Simulation summary

Crystal, Symmetry, Functional, Mean atomic volume [Å^3/atom], experimental value
Zn4P6N12Te, "I-43m, #217", DFT (r2SCAN), 12.4, -
La3BiO4I4, "P4mm, #99", DFT (r2SCAN), 27.2, -
LaY2O3Br3, "C2/m, #12", DFT (r2SCAN), 21.8, -
barium nickel gallium silicide (Ba2Ni2Ga3Si), "Cm, #8", DFT (r2SCAN), 21.5, -
lanarkite-type Pb2MoO5, -, DFT (r2SCAN), 17.5, volume = 16.98 Å³/atom (diffraction)
ScAu2Ga, Fm-3m, r2SCAN+rVV10, 17.4, -
TaS2Cl2, P-1, r2SCAN+rVV10, 21.9, -
PdCu4 intermetallic, "P213, #198", DFT (PBE), 13.2, PdCu4 (P42/m): volume = 12.44 Å³/atom (diffraction)
potassium yttrium nickel arsenide (KYNi4As4), "P4/mmm, #123", DFT (r2SCAN), 18.1, -
Cs2Li5Pt10, Amm2, DFT (PBE), 19.8, -
YCu, Pm-3m, DFT (r2SCAN), 20.8, -
OsPS, "P21/c, #14", DFT (r2SCAN), 15.2, -
zinc iridium selenide (ZnIr2Se4), "P-3m1, #164", DFT (r2SCAN), 22.2, -
K2ZnP2O7, "C2, #5", DFT (r2SCAN), 15.6, K2ZnP2O7 (P42/mnm): volume = 14.56 Å³/atom (diffraction)
Pt2ZnAl intermetallic, "Fm-3m, #225", DFT (r2SCAN), 14.3, -
CdSeO4, Cmcm, DFT (r2SCAN), 13.4, -